Calculated properties

1. C15 Cr$_{2}$Nb, +2% (111) biaxial strain: DFT (PBE) cell volume per atom 14 Å^3/atom [expt.: unstrained Cr2Nb (Fd-3m): volume = 14.13 Å³/atom (diffraction)]